1. hexagonal Th7Rh3 (space group No. 186): r2SCAN+rVV10 formation energy -0.59 eV per atom [observed: formation enthalpy = -757.3 kJ/mol (hexagonal, 298 K)]
2. zircon-type YVO4: r2SCANh electronic permittivity 3.80
3. cubic perovskite TlMnCl3 (space group Pm-3m): LAK (remark: in its own antiferromagnetic order) net magnetic moment 0.00 μB per atom
4. antifluorite Be2B (space group No. 225): PET-OMat, Reuss's bound at 300 K, on a structure that the potential relaxed and DFT didn't bulk modulus 133 GPa [observed: bulk modulus = 124 GPa (298 K, adiabatic)]
5. antifluorite Rb2O (space group No. 225): PET-OMat (a learned potential that was trained on PBE), at its own relaxed structure and not DFT's formation energy -0.91 eV per atom [observed: formation enthalpy = -330 kJ/mol (antifluorite, 298 K)]
6. tetragonal Ag3CuS2 (space group No. 141): r2SCAN+rVV10 volume 17.6 Å³ per atom [observed: volume = 18.41 Å³/atom (diffraction)]
7. yellow-phase CsSnI3 (space group Pnma): revPBE+D3 formation energy -0.96 eV per atom
8. C15 HfV2: rVV10 formation energy 0.04 eV per atom
9. orthorhombic GdSi (space group No. 62): AM05 formation energy -0.88 eV per atom
10. stephanite (Ag5SbS4): revPBE (remark: it relaxed far from the starting structure) lattice constant a 7.650 Å, lattice constant b 12.982 Å, lattice constant c 9.896 Å [observed: a = 7.873, b = 12.467, c = 8.583 Å (diffraction, on the paper's own axes)]
11. orthorhombic CsYZnSe3 (space group No. 63): PBE0 lattice constant a 4.165 Å, lattice constant b 16.147 Å, lattice constant c 10.991 Å [observed: a = 4.141, b = 15.815, c = 10.928 Å (153 K, diffraction, on the paper's own axes)]
12. spinel CoCr2O4 (space group Fd-3m): revPBE (remark: of the electrons alone, at long wavelengths) refractive index 3.27, birefringence 0.000
13. gadolinium orthoferrite (GdFeO3): PBE+D3 highest phonon at Γ with LO-TO splitting 557 cm⁻¹
14. rhombohedral YFe3 (space group No. 166): rev-vdW-DF2 formation energy -0.09 eV per atom
15. Tl-2212 (Tl2Ba2CaCu2O8): HSEsol Debye temperature 362 K [observed: Debye temperature = 255 K (calorimetric, low-temperature limit)]
16. Ni: BLYP isotropic shear modulus 75.1 GPa, isotropic Young's modulus 196 GPa, isotropic Poisson's ratio 0.307, elastic constant C11 237 GPa, elastic constant C12 136 GPa, elastic constant C13 136 GPa [observed: shear modulus = 76 GPa (electroformed), Young's modulus = 200 GPa (fcc), Poisson's ratio = 0.312 (fcc), C11 = 248.1 GPa (fcc, 298 K), C12 = 150 GPa (rounded values)]